DFT results

[r2SCANh] Al1 Si1 Te1 (R-3m, #166), +1.5% shear strain between [1-100] and [0001]: calculated smallest valence-to-conduction band gap at the same k-point = 2.057 eV
[DD-RSH-CAM] cubic boron nitride: calculated smallest valence-to-conduction band gap at the same k-point = 11.82 eV [experiment: BN (hexagonal (layered), P63/mmc): smallest direct gap 6.42 eV (film, 300 K, photocurrent excitation spectroscopy)]
[CAM-B3LYP] Ba2 O1 Te1 (P4/nmm, #129), on the lattice of Sr2OTe: calculated smallest valence-to-conduction band gap at the same k-point = 5.102 eV [experiment: unstrained Ba2 O1 Te1 (P4/nmm): optical gap 3.0 eV (approximate value)]
[r²SCAN] ordered Hf₀.₅Ti₀.₅GeO₄ (Cmm2, #35): calculated smallest valence-to-conduction band gap at the same k-point = 2.283 eV
[HSE06] Al3 As5 B1 Ga1 (R3m, #160), on the lattice of InAl3BAs5: calculated smallest valence-to-conduction band gap at the same k-point = 0.838 eV
[PBEsol] 3R-silver aluminum oxide, -2.25% uniaxial strain along [1-100], other dimensions held: calculated smallest valence-to-conduction band gap at the same k-point = 2.753 eV
[HSE06] Mg3Zn2O5 (C2/m): calculated smallest valence-to-conduction band gap at the same k-point = 4.790 eV
[r2SCAN+rVV10] CaPb2SnTe4 (P4/mmm): calculated smallest valence-to-conduction band gap at the same k-point = 1.011 eV
[LDA] chalcopyrite cadmium germanium diphosphide, -0.5% biaxial strain in the (001) plane: calculated smallest valence-to-conduction band gap at the same k-point = 0.863 eV [experiment: unstrained CdGeP2 (I-42d): band gap 1.8 eV]
[GW (G0W0@HSE06)] low cristobalite (silicon dioxide), +0.5% biaxial strain in the (001) plane: calculated smallest valence-to-conduction band gap at the same k-point = 9.134 eV [experiment: unstrained SiO2 (P42/mnm): optical gap 8.75 eV (single crystal, 290 K, optical absorption threshold)]
[SCAN0] AlNbO4 (P2/c): calculated smallest valence-to-conduction band gap at the same k-point = 5.963 eV
[WC] Cu2 Lu1 O4 Sc1 (P-3m1, #164): calculated smallest valence-to-conduction band gap at the same k-point = 2.471 eV
[PBEsol] ordered Mg₀.₇₅Zn₀.₂₅S₀.₅Te₀.₅ (Pmm2, #25): calculated smallest valence-to-conduction band gap at the same k-point = 1.663 eV
[r²SCAN] Ba1 Na2 O2 (P-3m1, #164): calculated smallest valence-to-conduction band gap at the same k-point = 3.586 eV
[HSE06] ordered GaAs₀.₅Sb₀.₅ (Cm, #8), +1.5% uniaxial strain along [100]: calculated smallest valence-to-conduction band gap at the same k-point = 0.673 eV [experiment: unstrained GaAs0.5Sb0.5 (alloy, F-43m): band gap 0.81 eV]
[rev-vdW-DF2] ordered In₀.₄Ga₀.₂Al₀.₄As (R3m, #160), at 1 GPa: calculated smallest valence-to-conduction band gap at the same k-point = 0.152 eV